Mean speed of sound: theory against experiment

Ruddlesden-Popper SrGd2Al2O7: calculated: r2SCAN 4.5 km/s | lab: 4.596 km/s (polycrystal, 95.5% dense, ultrasonic)
CaMgSi2O6 diopside: calculated: r2SCAN 5.22 km/s | lab: 4.989 km/s (measured elastic constants)
rhombohedral GeTe: calculated: r2SCAN+rVV10 2.39 km/s | lab: 2.19 km/s (polycrystal, 295 K, ultrasonic pulse-echo)
alpha-Zr (P63/mmc): calculated: r2SCAN 2.83 km/s | lab: 2.692 km/s (polycrystal, 298 K, Debye average of ultrasonic velocities)
ZrSiO4 (I41/amd): calculated: r2SCAN 5.28 km/s | lab: 5.351 km/s (measured elastic constants)
Cs2SnI6 (Fm-3m): calculated: r2SCAN+rVV10 1.37 km/s | lab: 1.158 km/s
argyrodite-type Ag8SiS6 (Pna21): calculated: r2SCAN 1.61 km/s | lab: 1.487 km/s (polycrystal, 300 K, ultrasonic speeds of sound)
perovskite KMgF3: calculated: r2SCAN 4.46 km/s | lab: 4.29 km/s (295 K, average sound velocity)